First-principles data

vdW-DF-C09 gives a neutral Hf antisite on the Zr site in HfZr₂CN₂ in P3̄m1, No. 164 (24-atom cell, from the pure elements) (remark: doubtful: it includes the strain energy of another functional's geometry) a formation energy E_f of -0.01 eV.
PBE+D3(BJ) predicts that a freestanding sheet of Cu₂SeTe in Pmm2, No. 25 (2 layers) has an energy of cleavage of 0.62 J/m2.
DFT (PBE) predicts that Hf2V2TiN5 in Immm has an average DOS within approximately ±0.4 eV of the Fermi level of 0.596 states/eV per atom.
PET-OMat-S (machine-learned potential) predicts that a neutral vacancy on the N sublattice (site 4 of 4) in Hf₂Ti₅N₇ (hafnium titanium nitride) in P1̄, No. 2 (28-atom cell, from the pure elements) has a formation energy E_f of 3.08 eV.
PBE+SOC predicts that a freestanding sheet of WReSe₄ (tungsten rhenium selenide) in Cm, No. 8 (1 layer) has an average DOS within approximately ±0.2 eV of the Fermi level of 0.389 states/eV per atom.
DFT (PBEsol) gives the (010) surface of Ti₃CrN₄ (titanium chromium nitride) in C2/m, No. 12 (7.4 Å film) an average nearest-neighbor distance of 1.980 angstrom, a vertical distance between the film's topmost and bottommost nuclei of 5.925 angstrom and a shortest nearest-neighbor distance of 1.888 angstrom.
r2SCAN meta-GGA gives a vanadium substitutional on Ge in GeSi₂N₄ in I4̄2d, No. 122 (1 in 4) a total magnetic moment per cell of 1 μ_B and a largest atomic spin magnetic moment of 0.985 μ_B.
DFT-LDA gives Ag substituting for Si in stishovite (SiO2) in P42/mnm (1 in 8) a theoretical maximum gap around the Fermi energy of 3.615 eV and a theoretical ε(lowest unoccupied) − ε(highest occupied) of 0.000 eV. When undoped SiO2 (P42/mnm) is measured, the optical gap is 8.75 eV (single crystal, 290 K, optical absorption threshold).
DFT (PBE) gives a P substitutional on Mo in MoSiC₂ in P4̄m2, No. 115 (1 in 8) a substitution energy of -0.72 eV.
r2SCAN meta-GGA gives a B substitutional on C in Na₂PdC₂ (sodium palladium carbide) in P3̄m1, No. 164 (1 in 12) (remark: doubtful) a theoretical maximum gap around the Fermi energy of 0.567 eV. As measured, undoped Na2PdC2 (P-3m1) has a smallest direct gap of 2.09 eV (powder, diffuse reflectance).
optB88-vdW predicts that TaNbAsP in Imm2, No. 44 has an average DOS within approximately ±0.2 eV of the Fermi level of 0.148 states/eV per atom.
HSE06 hybrid DFT gives a neutral vacancy on the Cl sublattice in Rb₂ZnNiCl₆ (rubidium zinc nickel chloride) in P3̄, No. 147 (30-atom cell) (remark: doubtful) a theoretical maximum gap around the Fermi energy of 1.401 eV.
DFT (PBE) gives a Eu substitutional on Al in AlAs (aluminum arsenide) (1 in 27) a unit-cell parameter a of 5.765 angstrom, a ⟨d⟩ from the doped site to its 4 NNs of 2.814 angstrom and a ΔV/V (per-atom volumes) of 1.925 %.
AM05 predicts that In₂GaAsP₂ in Cc, No. 9 (remark: doubtful: it includes the strain energy of another functional's geometry) has a heat of formation of -0.25 eV atom⁻¹.
HSE06 hybrid DFT gives the (010) surface of Ge5SSeTe3 in Cm (8.2 Å film) an electron affinity (EA) of 3.90 eV.
DFT (PBE) predicts that Cr₃Mo intermetallic in Fm3̄m, No. 225 has a heat of formation of 0.07 eV atom⁻¹.
DFT (PBE) gives the (110) surface of ZrTaSi4 in F222 (6.4 Å film) a work function of 4.15 eV.
PET-OMAD-S (machine-learned potential) predicts that HfTa₂Si₆ (hafnium tantalum silicide) in C222, No. 21 has a bulk modulus B of 164 GPa.
PBE+D3(BJ) predicts that LuNbSe₆ (lutetium niobium selenide) in Pm, No. 6 has an average DOS within approximately ±0.2 eV of the Fermi level of 0.252 states/eV per atom.
r2SCAN meta-GGA gives In2AlGaO6 in Pm a heat of formation of -2.25 eV atom⁻¹.
DFT (PBE) gives As substituting for Se in a sheet of WSe2 (1 in 24) (remark: doubtful: it includes the strain energy of another functional's geometry) a substitution energy of 1.56 eV.
r2SCAN meta-GGA predicts that the (001) alpha-PbO2-type SnO₂ surface in Pbcn, No. 60 (13.1 Å film) has an average nearest-neighbor distance of 2.024 angstrom, a vertical distance between the film's topmost and bottommost nuclei of 12.34 angstrom and a shortest nearest-neighbor distance of 1.973 angstrom.
HSE06@PBE predicts that a sheet of Hf2ZrS2Se4 in Cm (1 layer) has a theoretical bandgap energy of 1.43 eV.
HSE06@PBE predicts that the (110) surface of GaSb (gallium antimonide) (8.6 Å film) has an electron affinity (EA) of 3.72 eV. Experiment gives it an electron affinity of 4.06 eV (single crystal, (110) face, photoelectric threshold minus gap).
PET-OMat-S (machine-learned potential) gives a neutral Fe antisite on the Cu site (next to 4 S) in Cu₂FeSSe₂ in P3m1, No. 156 (36-atom cell, from the pure elements) a formation energy E_f of -0.30 eV.
PET-OMat-S (machine-learned potential) predicts that PtNi₃Al₄ intermetallic in Cmmm, No. 65 has a mean atomic volume of 12.7 Å³ per atom.
Stillinger-Weber (force field) predicts that ZnHgSTe in R3m has a maximum zone-centre vibrational frequency of the computational cell of 400.0 cm-1.
PET-OMAD-S (machine-learned potential) predicts that the (110) surface of Ti₂Ag intermetallic in I4/mmm, No. 139 (12.1 Å film) has a γ_surf of 1.85 J/m2.
DFT (PBE) gives neutral H in an interstitial position in Fe in I4/mmm, No. 139 (32-atom cell, from the pure elements) a formation energy E_f of 0.19 eV.
DFT (PBEsol) predicts that SnGeSb₂Se₂Te₃ in Cm, No. 8 has a mean atomic volume of 29.3 Å³ per atom.
DFT (PBEsol) predicts that the (110) surface of Mn₂CoNi intermetallic in P4/mmm, No. 123 (6.1 Å film) has a work function of 4.74 eV.
r2SCAN meta-GGA predicts that a N substitutional on C (site 2 of 6) in TiTa₇Al₂C₆ (titanium tantalum aluminum carbide) in P3m1, No. 156 (5.56% N) has an average DOS within approximately ±0.4 eV of the Fermi level of 0.287 states/eV per atom.